DFT results

Task: estimate the PBE result for W3Ag [P2/m] (uniaxial strain ε = -3% along [010]).
Answer: lattice constant a 2.714 Å, lattice constant b 4.415 Å, lattice constant c 5.645 Å, density 16.67 g/cm³, mean distance to the nearest neighbour 2.714 Å and shortest distance from Ag to its first shell of neighbours 2.714 Å

Q: What does PBE give for CuPd2AuSn2 [P-3m1]?
A: The lattice constant a is 4.678 Å, the lattice constant c is 5.599 Å, the density is 11.12 g/cm³ and the mean distance to the nearest neighbour is 2.745 Å.

Task: estimate the PBE result for In2Ga2N3As [Pm] (uniaxial strain ε = -0.75% along [100]).
Answer: lattice constant a 5.820 Å, lattice constant b 3.590 Å, lattice constant c 6.295 Å, density 6.137 g/cm³, mean distance to the nearest neighbour 2.076 Å and shortest distance from N to its first shell of neighbours 1.955 Å

When unstrained MnSnO3 (R-3) is measured, a = 5.359, c = 14.505 Å (diffraction).
Task: estimate the r²SCAN result for ilmenite-type MnSnO3 ((0001) biaxial strain, ε = -2.25%).
Answer: lattice constant a 5.248 Å, lattice constant c 14.84 Å, density 6.240 g/cm³, mean distance to the nearest neighbour 2.043 Å, shortest distance from Mn to its first shell of neighbours 2.098 Å and longest distance from Mn to its first shell of neighbours 2.303 Å

Q: What does PBE give for TaSbO5 [Pm]?
A: The lattice constant a is 3.895 Å, the lattice constant b is 3.863 Å, the lattice constant c is 6.817 Å, the density is 6.427 g/cm³, the mean distance to the nearest neighbour is 1.937 Å and the β of the conventional cell is 105.4 °.

Q: What does PBE give for Sm2Co15Zn2 [R-3m]?
A: The lattice constant a is 8.420 Å and the lattice constant c is 12.14 Å.

As measured, TiO2 (Pbcn) has a = 4.531, b = 5.501, c = 4.906 Å (powder, on the paper's own axes). As measured, unstrained TiO2 (α-PbO2 type, orthorhombic, Pbcn) has a density of 4350 kg/m³ (theoretical (X-ray) density).
Q: What does PBEsol give for TiO2-II [Pbcn] ((001) biaxial strain, ε = -1.5%)?
A: The lattice constant a is 4.470 Å, the lattice constant b is 5.418 Å, the lattice constant c is 4.951 Å, the density is 4.424 g/cm³, the mean distance to the nearest neighbour is 1.867 Å and the shortest distance from O to its first shell of neighbours is 1.867 Å.

Q: What does r²SCAN give for ZnCdW2O8 [P2] (uniaxial strain ε = +0.8% along [100])?
A: The lattice constant a is 4.894 Å, the lattice constant b is 5.833 Å, the lattice constant c is 5.006 Å, the density is 7.827 g/cm³, the mean distance to the nearest neighbour is 1.893 Å and the shortest distance from W to its first shell of neighbours is 1.793 Å.

In experiments on BaMgC2O6 (R-3c) at ambient pressure, a = 5.021, c = 33.581 Å (single crystal, 293 K, single-crystal X-ray diffraction). In experiments on BaMgC2O6 (norsethite, R32) at ambient pressure, the density is 3.84 g/cm³ (calculated from lattice constants, X-ray density).
Task: estimate the PBE result for BaMgC2O6 [R-3c] (at p = 16 GPa).
Answer: lattice constant a 4.943 Å, lattice constant c 30.20 Å, density 4.391 g/cm³, mean distance to the nearest neighbour 1.496 Å, shortest distance from O to its first shell of neighbours 1.281 Å and longest distance from O to its first shell of neighbours 1.281 Å

In the lab, BaTiO3 (Pm-3m) shows a = 4.018 Å (cubic perovskite, above 120 C) and a density of 6 g/cm³ (cubic perovskite, approximate).
Task: estimate the PBEsol result for cubic perovskite BaTiO3.
Answer: lattice constant a 3.982 Å, density 6.133 g/cm³, mean distance to the nearest neighbour 2.156 Å, shortest distance from Ba to its first shell of neighbours 2.816 Å and longest distance from Ba to its first shell of neighbours 2.816 Å

Task: estimate the PBEsol result for LiMn2O3 [C2/c] (remark: not the ground state).
Answer: lattice constant a 5.342 Å, lattice constant b 8.527 Å, lattice constant c 9.788 Å, density 4.933 g/cm³, mean distance to the nearest neighbour 1.989 Å and β of the conventional cell 95.42 °

Q: What does PBE+D3(BJ) give for W3MoS6Se2 [P3m1]?
A: The lattice constant a is 3.182 Å, the lattice constant c is 24.52 Å, the density is 7.704 g/cm³, the mean distance to the nearest neighbour is 2.428 Å, the shortest distance from W to its first shell of neighbours is 2.406 Å and the longest distance from W to its first shell of neighbours is 2.525 Å.

Task: estimate the LDA result for ordered Cd0.5Hg0.5Te [P3m1].
Answer: lattice constant a 4.547 Å, lattice constant c 7.459 Å, density 7.063 g/cm³, mean distance to the nearest neighbour 2.787 Å, shortest distance from Hg to its first shell of neighbours 2.791 Å and longest distance from Hg to its first shell of neighbours 2.798 Å

Task: estimate the PBE result for GeSiCSn [Pmm2].
Answer: lattice constant a 3.268 Å, lattice constant b 4.003 Å, lattice constant c 5.642 Å, density 5.207 g/cm³, mean distance to the nearest neighbour 2.133 Å and shortest distance from Ge to its first shell of neighbours 2.419 Å

Task: estimate the rev-vdW-DF2 result for Mg2CdSnO4 [Pm] (at p = 2 GPa).
Answer: lattice constant a 3.455 Å, lattice constant b 4.030 Å, lattice constant c 7.364 Å, density 5.629 g/cm³, mean distance to the nearest neighbour 2.091 Å and shortest distance from Sn to its first shell of neighbours 2.202 Å

Task: estimate the r²SCAN result for ordered Ta0.25Nb0.75P [Pmm2].
Answer: lattice constant a 3.332 Å, lattice constant b 3.337 Å, lattice constant c 11.43 Å, density 7.628 g/cm³, mean distance to the nearest neighbour 2.534 Å and shortest distance from Ta to its first shell of neighbours 2.529 Å